Computed values

crystal  symmetry  case  measured  theory  remark  result
MnPt2Zn8 intermetallic  Immm, No. 71  (010) surface, 3.5 Å slab  -  r²SCAN+rVV10  not the ground state; doubtful  spin polarization P close to the Fermi level -28.60 %
Hf3Fe2In  P4/mmm  neutral In vacancy, 24-atom cell, from the pure elements  -  AM05  doubtful: it includes the strain energy of another functional's geometry  defect formation enthalpy ΔH_f 2.60 eV
Ba6Mg5Ag intermetallic  Cmmm, No. 65  (010) surface, 9.0 Å slab  -  AM05  -  vacuum work function 1.40 eV
Ba2Cu3O2Se2  I4/mmm, No. 139  (100) surface, 6.0 Å slab  -  vdW-DF2  doubtful: it includes the strain energy of another functional's geometry  specific surface energy 0.61 J m-2
ruthenium aluminum phosphide (Ru2AlP)  Cmcm, No. 63  -  -  PET-MAD-S 1.6 (machine-learned potential)  -  V/N 13.4 A^3/atom
Cu2HfSe3  P21/m  sheet, 1 layer  -  HLE17  -  calculated lowest direct bandgap 0.832 eV
Co  Fm-3m, No. 225  (110) surface, 8.6 Å slab  -  DFT (PBEsol)  -  net spin moment 1.67 Bohr magnetons per atom
O2Si  P6322, No. 182  Te-for-Si substitution (Te_Si), site fraction 1/12  -  SevenNet-0 (machine-learned potential)  -  substitutional energy 6.89 eV
D03-ordered CoFe3  -  -  -  DFT (PBEsol)  -  unit-cell parameter a 5.599 angstrom; mass per unit volume 8.569 g/cm3; mean NN distance 2.424 angstrom; average distance from Co to its 8 nearest neighbors 2.424 angstrom
rubidium potassium fluoride (Rb4KF5)  I4/m, No. 87  (100) surface, 8.8 Å slab  -  DFT (PBEsol)  -  E_vac − E_CBM 0.78 eV
barium manganese iron arsenide (BaMnFeAs2)  I-4m2, No. 119  -  -  WC  -  calculated band gap E_g 0.00 eV
ScAu5 intermetallic  P-62m, No. 189  Ga-for-Au substitution (Ga_Au) (next to 10 Au and 2 Sc), site fraction 1/30  -  DFT (r2SCAN)  -  unit-cell parameter a 5.028 angstrom; length of lattice vector c 4.871 angstrom; avg. dopant–NN distance (12 neighbors) 2.904 angstrom; change in average atomic volume -0.274 %
BaAl2Te4  P4/nbm  (100) surface, 16.9 Å film  -  PET-OMat-S (machine-learned potential)  -  specific surface energy 0.14 J m-2
LiVOsSn  F-43m  -  -  PBEsol+DMFT  -  maximum long-time d-shell magnetic moment in the paramagnetic phase 0.061 μB; maximum equal-time d-shell moment 1.845 μB
CaMg11Pd intermetallic  C2/m, No. 12  Cd-for-Mg substitution (Cd_Mg) (next to 10 Mg), 9.09% Cd-doped  -  SOGGA  -  electronic DOS in a window of about ±0.4 eV centered on the Fermi energy 0.457 states/eV per atom
Hf4CoAg intermetallic  P4/mmm, No. 123  (110) surface, 8.9 Å slab  -  DFT (r2SCAN)  -  net spin moment 0.15 Bohr magnetons per atom
Sr3CaZr4N8  C2/m  -  -  DFT (PBEsol)  -  V/N 13.9 A^3/atom
Zr4Ag intermetallic  I4/mmm, No. 139  neutral Zr self-interstitial (Zr_i), supercell of 25 atoms  -  DFT (r2SCAN)  -  maximum host-atom displacement 1.069 angstrom
Ca4F2O3  C2/m, No. 12  Cl-for-O substitution (Cl_O) (6-fold site), site fraction 1/9  -  DFT (PBEsol)  doubtful: two programs disagree under PBEsol  substitutional energy 3.54 eV
C2NY6  C2/m, No. 12  (010) surface, 3.5 Å slab  -  hybrid DFT (HSE06)  -  vacuum work function 2.79 eV
Ca2Cl2S  R-3m, No. 166  -  -  HSE06+D3  -  calculated lowest direct bandgap 5.469 eV
molybdenum phosphide (MoP2)  Cmc21, No. 36  -  band gap = 0 eV (orthorhombic Cmc21, metallic, no gap)  r²SCAN+rVV10  -  calculated band gap E_g 0.00 eV
Ti2Ga3 intermetallic  P4/m, No. 83  (100) surface, 9.3 Å slab  -  hybrid DFT (HSE06)  -  electronic DOS in a window of about ±0.2 eV centered on the Fermi energy 0.434 states/eV per atom
HfTa2Cr8Al  P3m1  Zr substituting for Ta (next to 12 Cr, 3 Hf and 1 Ta), 1 in 6  -  PET-OMat-S (machine-learned potential)  -  substitutional energy 0.32 eV